First-principles data

## BeHI (space group P2_12_12_1)
r2SCAN+rVV10 results
atomic volume: 18.9 Å³/atom

## inverse spinel magnesium indium sulfide (space group Imma)
r2SCAN+rVV10 results
atomic volume: 22.0 Å³/atom
experiment: MgIn2S4 (Fd-3m): volume = 21.80 Å³/atom (diffraction)

## Th2Au2Al (space group P4/mbm)
DFT (r2SCAN) results
atomic volume: 24.4 Å³/atom

## PNS2 (space group C222_1)
r2SCAN+rVV10 results
atomic volume: 18.9 Å³/atom

## Hg2InNbF6 (space group P-31m)
r2SCAN+rVV10 results
atomic volume: 17.7 Å³/atom

## lanthanum oxycarbonate (La2O2(CO3)) (space group Cmcm)
DFT (r2SCAN) results
atomic volume: 14.4 Å³/atom

## MgPd2Sb (space group Fm-3m)
DFT (PBE) results
atomic volume: 17.6 Å³/atom

## Cs2HfOSe2 (space group Cmcm)
r2SCAN+rVV10 results
atomic volume: 32.3 Å³/atom

## cubic Rb2KInF6
hybrid DFT (HSE06) results
atomic volume: 19.5 Å³/atom
experiment: volume = 18.78 Å³/atom (298 K, diffraction)

## BaCr2As2 (space group I4/mmm)
DFT (r2SCAN) results
atomic volume: 22.6 Å³/atom

## RbNa2TbCl6 (space group R3)
DFT (PBEsol) results
atomic volume: 28.2 Å³/atom

## Ti28Al16N17 (space group P3m1)
DFT (r2SCAN) results
atomic volume: 12.8 Å³/atom

## Bi8GaB23S48 (space group P1)
DFT (r2SCAN) results
atomic volume: 24.9 Å³/atom

## Li7Zn5Ge3 (space group Fmm2)
DFT (r2SCAN) results
atomic volume: 14.8 Å³/atom

## GaSeBr4Cl3 (space group R3m)
r2SCAN+D4 results
atomic volume: 34.8 Å³/atom

## AcBO3 (space group Pnma)
DFT (r2SCAN) results
atomic volume: 13.5 Å³/atom

## CsClF4 (space group I4/mcm)
hybrid DFT (HSE06) results
atomic volume: 22.3 Å³/atom

## lead metaniobate (PbNb2O6) (space group P-31m)
DFT (r2SCAN) results
atomic volume: 14.5 Å³/atom
experiment: PbNb2O6 (R3m): volume = 13.62 Å³/atom (diffraction)

## SrPt2Cd4 (space group P4_2/mnm)
DFT (r2SCAN) results
atomic volume: 21.9 Å³/atom
experiment: volume = 21.71 Å³/atom (293 K, diffraction)

## Bi2Te3 (space group Immm)
r2SCAN+rVV10 results
atomic volume: 35.9 Å³/atom
experiment: Bi2Te3 (R-3m): volume = 33.95 Å³/atom (diffraction)

## NbMo2Al (space group P4_2/mmc)
DFT (r2SCAN) results
atomic volume: 15.8 Å³/atom

## Rb2AgInF6 (space group I4/m)
hybrid DFT (HSE06) results
atomic volume: 18.1 Å³/atom

## InOI (space group Pmmn)
HSE06+D3 results
atomic volume: 23.3 Å³/atom

## NaLiS (space group P63/mmc)
r2SCAN+rVV10 results
atomic volume: 17.3 Å³/atom

## Rb3Cl2 (space group P-3m1)
DFT (PBE) results
atomic volume: 47.6 Å³/atom

## RbHSeO3 (space group P1)
DFT (r2SCAN) results
atomic volume: 17.5 Å³/atom

## NaHg2O2Br (space group P6_222)
DFT (r2SCAN) results
atomic volume: 20.5 Å³/atom

## ZnSi(BO3)2 (space group R-3)
hybrid DFT (HSE06) results
atomic volume: 8.2 Å³/atom

## Cs2LiFeCl6 (space group Fm-3m)
r2SCAN+rVV10 results
atomic volume: 25.3 Å³/atom

## indium gallium zinc oxide (ZnInGaO4) (space group R3m)
r2SCAN+rVV10 results
atomic volume: 11.6 Å³/atom

## RbHgF3 (space group P63/mmc)
DFT (r2SCAN) results
atomic volume: 21.0 Å³/atom
experiment: RbHgF3 (Pm-3m): volume = 17.86 Å³/atom (diffraction)

## Li2Be(CN2)2 (space group Ccce)
hybrid DFT (HSE06) results
atomic volume: 11.0 Å³/atom